## BaScCuSe3 (Cmcm)
r2SCAN results
lattice constant a: 4.061 Å
lattice constant b: 13.93 Å
lattice constant c: 10.25 Å

## Cr2Rh5, (001) slab, t_film ≈ 10 Å, surface ∥ parent {11-23}_hex
PBEsol results
lattice constant a: 4.596 Å
lattice constant b: 11.62 Å
mean distance to the nearest neighbour: 2.487 Å
height between the outermost atoms: 9.296 Å

## ordered W0.5Mo0.5Rh (I4/mmm)
r2SCAN results
lattice constant a: 3.865 Å
lattice constant c: 7.795 Å

## MgPtAl5 (P4/mmm)
r2SCAN results
lattice constant a: 4.218 Å
lattice constant c: 6.789 Å

## FePd3 (P63/mmc), Mo substituting for Fe, 1 in 6
r2SCAN results
lattice constant a: 5.514 Å
lattice constant c: 4.401 Å
mean distance from the doped site to its 12 nearest neighbours: 2.727 Å
change in volume per atom: 0.624 %

## InAl3As3Sb (Pm)
r2SCAN results
lattice constant a: 5.892 Å
lattice constant b: 4.176 Å
lattice constant c: 8.349 Å

## InSb2Se, 2D form
PBEsol results
lattice constant a: 4.028 Å
height between the outermost atoms: 5.253 Å

## TiNi2Sn (Fm-3m)
r2SCAN results
lattice constant a: 6.067 Å
density: 8.447 g/cm³
mean distance to the nearest neighbour: 2.627 Å
shortest distance between two atoms: 2.627 Å
experimental value: a = 6.09 Å, density 8.35 g/cm³ (AlCu2Mn type, powder, X-ray density)

## cubic Sc2O3, substitutional Br impurity at the O site, 1 in every 24 substituted
HSE06 results
lattice constant a: 9.947 Å
mean distance from the doped site to its 4 nearest neighbours: 2.558 Å
change in volume per atom: 3.754 %

## Ge6SSeTe4 (P1)
PBEsol results
lattice constant a: 4.063 Å
lattice constant b: 7.020 Å
lattice constant c: 11.07 Å

## SnSe, substitutional Ga impurity at the Sn site in a sheet, 1 in every 18 substituted
PBEsol results
lattice constant a: 4.209 Å
height between the outermost atoms: 3.004 Å
mean distance from the doped site to its 5 nearest neighbours: 2.773 Å
change in area per atom: -1.115 %

## CsBiSe2 (R-3m), substitutional Pb impurity at the Bi site, 1 in every 7 substituted
HSE06 results
lattice constant a: 4.342 Å
lattice constant c: 25.12 Å
mean distance from the doped site to its 6 nearest neighbours: 2.988 Å
change in volume per atom: 0.201 %

## Hf3S2SeTe3 (Cm), substitutional Sc impurity at the Hf site (next to 2 S, 1 Se and 3 Te), 1 in every 9 substituted
r2SCAN+D3(BJ) results
lattice constant a: 14.96 Å
lattice constant b: 3.783 Å
lattice constant c: 9.175 Å
mean distance from the doped site to its 6 nearest neighbours: 2.762 Å
change in volume per atom: -0.248 %

## PdGa3Sn (P21/m)
r2SCAN results
lattice constant a: 6.365 Å
lattice constant b: 3.940 Å
lattice constant c: 7.999 Å
density: 7.752 g/cm³
mean distance to the nearest neighbour: 2.620 Å
β of the conventional cell: 111.9 °

## PbS2 (Pa-3)
r2SCAN results
lattice constant a: 6.927 Å

## Ti3Sn (Pm-3m), Ge substituting for Sn, 1 in 8
r2SCAN results
lattice constant a: 4.135 Å
mean distance from the doped site to its 12 nearest neighbours: 2.845 Å
change in volume per atom: -1.419 %